Task: estimate the r2SCAN result for GaBaO$_{3}$ (P6$_{3}$/mmc, hexagonal) (ISPIN = 1).
Answer: theoretical VBM–CBM gap 0.00 eV

Task: estimate the HSE06 result for ZnCdCuLuTe$_{4}$ (R3m, rhombohedral) (carriers: electrons).
Answer: HSE06 conduction-band effective mass in the light-mass direction 0.33 m0, maximum eigenvalue of the electron effective mass tensor at the HSE06 level 5.14 m0, assured m*$_{DOS}$,e (HSE06) 1.83 m0, electron complexity factor (HSE06) 7.3, assured n-type complexity factor calculated with the HSE06 hybrid functional 7.3 and smallest HSE06-calculated vertical energy difference between the electron band and the next band near the CB edge 1.18 eV

Q: What does r2SCAN give for Fe$_{4}$MnHf (F$\bar{4}$3m, cubic)?
A: The B$_{0}$ is 136 GPa.

Q: What does r2SCAN give for Pb$_{7}$Sb$_{2}$F$_{20}$ (P$\bar{1}$, triclinic)?
A: The high-frequency relative permittivity is 3.12.

Task: estimate the Boltzmann equation in PET-MAD, on a structure that the potential relaxed and DFT didn't, with S's mass set to 79 result for Mg$_{13}$Se$_{7}$S$_{6}$ (R$\bar{3}$, rhombohedral) (temperature: 300, mass of: S, mass: 79.0).
Answer: relative contribution of four-phonon processes to the scattering of heat-carrying modes at 300 K, from the Boltzmann transport equation with a machine-learned potential and one element's atomic mass modified 9.5 %, phonon mean free path at 50% cumulative lattice thermal conductivity at 300 K (BTE, machine-learning potential, one element's mass changed) 18.2 nm, phonon BTE thermal conductivity in the a direction at 300 K from an ML potential with a modified mass for one atomic species 3.51 W m⁻¹ K⁻¹, b-axis lattice thermal conductivity κ$_{lat}$ at 300 K with mass substitution on one element (machine-learned interatomic potential, phonon BTE) 3.51 W m⁻¹ K⁻¹ and phonon thermal conductivity in the c direction at 300 K from the Boltzmann transport equation using a machine-learned interatomic potential, with one element's mass altered 4.19 W m⁻¹ K⁻¹

Task: estimate the r2SCAN+rVV10 result for HgAsF$_{6}$ (R$\bar{3}$, rhombohedral).
Answer: B$_{0}$ 24 GPa

Task: estimate the r2SCAN+rVV10 result for Mg$_{8}$Tl$_{2}$Te$_{9}$ (Pm$\bar{3}$m, cubic).
Answer: B$_{0}$ 19 GPa

Q: What does PBEsol give for an In$_{2}$NbTi$_{2}$Ca(001) slab (P4/mmm, tetragonal)?
A: The work function is 2.74 eV.

Task: estimate the r2SCAN+rVV10 result for a Ta$_{3}$SeS$_{8}$(101) slab (P2$_{1}$/m, monoclinic) (remark: perhaps lowered by a distortion).
Answer: surface energy per unit area 0.35 J/m^2

Q: What does r2SCAN+rVV10 give for Al$_{3}$CsTe$_{5}$ (P2$_{1}$/c, monoclinic)?
A: The net magnetic moment μ is 0.00 Bohr magnetons per atom.

Q: What does r2SCAN with the coupling to phonons give for Sc3MgZr4Tc16 (P3m1) (spin-orbit: if heavy)?
A: The Sommerfeld coefficient γ (r2SCAN, SOC-corrected where applicable) is 143.97 mJ/(mol K²).

Task: estimate the r2SCANh, of the electrons alone, at long wavelengths result for Nb$_{3}$LiO$_{5}$F$_{6}$ (C2/c, monoclinic).
Answer: birefringence δ 0.489 and refractive index 1.833

Q: What does r2SCAN give for CrGeO$_{3}$ (P$\bar{3}$1m, trigonal)?
A: The net magnetic moment μ is 0.00 Bohr magnetons per atom.

Task: estimate the r2SCAN result for the (110) surface of Nb12SnGe3 (P-1).
Answer: surface energy per unit area 1.71 J/m^2

In the lab, Cs3Sb2Br9 (P-3m1) shows an optical gap of 2.31 eV (layered vacancy-ordered perovskite, powder, UV-vis reflectance).
Task: estimate the HSE06 result for Cs3Sb2Br9 (P-3m1).
Answer: theoretical VBM–CBM gap 2.38 eV

Task: estimate the r2SCAN result for an ordered Na$_{2}$Ga$_{0.5}$Al$_{0.5}$TaO$_{5}$(101) slab (Pmc2$_{1}$, orthorhombic).
Answer: surface energy per unit area 1.29 J/m^2

Q: What does HSE06 give for Ni$_{10}$Si$_{3}$O$_{16}$ (R$\bar{3}$m, rhombohedral)?
A: The theoretical smallest direct gap is 4.59 eV.

Experimentally, Bi2Sb (R-3m) has a density of 8.886 g/cm³ (287.15 K, specific gravity of Bi-Sb alloy).
Q: What does r2SCAN+rVV10 give for Bi$_{2}$Sb (Pmma, orthorhombic)?
A: The density is 8.86 g/cm3, the signed distance to the hull of all other phases (positive above) is 55 meV per atom, the cohesive energy per atom is 2.56 eV atom⁻¹ and the DOS at the Fermi level is 0.30 per eV per atom.

Q: What does Boltzmann equation in the hybrid HSE06 give for PtCo$_{4}$TiHf$_{4}$CaSb$_{6}$ (P3m1, trigonal) (temperature: 300)?
A: The HSE06 average phonon linewidth-to-frequency ratio at 300 K is 0.5 % and the relative coherence contribution to the lattice thermal conductivity at 300 K (BTE, HSE06) is 2.30 %.

Q: What does Slack's formula on r2SCAN+U's elastic constants give for VOF (I4/m)?
A: The lattice thermal conductivity at 300 K from the Slack model is 1.8 W m⁻¹ K⁻¹.

Task: estimate the r2SCAN result for a PtCoFe$_{2}$(103) slab (P4/mmm, tetragonal).
Answer: surface energy per unit area 2.25 J/m^2

Task: estimate the HSE06 result for Cs4BaSr3As4O12 (R3) (temperature: 300).
Answer: BTE-predicted c-direction phonon thermal conductivity κ$_{ph}$ at 300 K in HSE06 0.42 W m⁻¹ K⁻¹

Task: estimate the r2SCAN+rVV10 result for Mg11HgAs8 (Cc) (temperature: 300).
Answer: c-axis lattice thermal conductivity at 300 K from the Boltzmann transport equation with r2SCAN 0.99 W m⁻¹ K⁻¹

Q: What does r2SCAN give for Co$_{5}$Ge$_{3}$ (P$\bar{6}$2m, hexagonal)?
A: The mean atomic volume is 12.4 Å³/atom.

Q: What does LDA give for Ru$_{4}$PrB$_{4}$ (P4$_{2}$/n, tetragonal) (remark: 4f moments left out)?
A: The net magnetic moment μ is 0.00 Bohr magnetons per atom.

Q: What does LDA give for OsWB$_{4}$ (P$\bar{6}$m2, hexagonal)?
A: The R(58.4 nm) from TDDFT is 42.5 %, the R(30.4 nm) from TDDFT is 0.90 %, the TDDFT absorption depth at 58.4 nm is 5.8 nm and the TDDFT absorption depth at 30.4 nm is 24.3 nm.

Task: estimate the r2SCAN+rVV10 result for ordered BeTe$_{0.25}$Se$_{0.75}$ (P$\bar{4}$3m, cubic).
Answer: modulus of rigidity (G) 53 GPa and Young's modulus 128 GPa

When Na2SO3 (P-3) is measured, the formation enthalpy is -263.1 kcal/mol (298 K).
Task: estimate the r2SCAN+rVV10 result for Na2SO3 (P-3).
Answer: formation enthalpy -1.87 eV atom⁻¹

Task: estimate the r2SCAN result for a Ga$_{2}$Co$_{4}$O$_{9}$(01$\bar{1}$3) slab (P$\bar{3}$c1, trigonal) (ISPIN = 1) (remark: may be polar).
Answer: surface energy per unit area 1.93 J/m^2

Task: estimate the r2SCAN with independent particles and HSE06's gap, at long wavelengths result for AlCuAs$_{4}$ (P4$_{1}$, tetragonal) (gap: HSE06, wavelength: 589, thickness: 500).
Answer: index of refraction n(λ → ∞) at the independent-particle level 3.41 and zero-frequency birefringence at the independent-particle level 0.055

Q: What does r2SCAN+rVV10 give for an ordered Cs$_{0.75}$K$_{0.25}$Se(103) slab (Immm, orthorhombic)?
A: The surface energy per unit area is 0.27 J/m^2.

Task: estimate the r2SCAN+U result for Mn$_{5}$Co$_{4}$O$_{10}$ (Cc, monoclinic).
Answer: formation enthalpy -1.63 eV atom⁻¹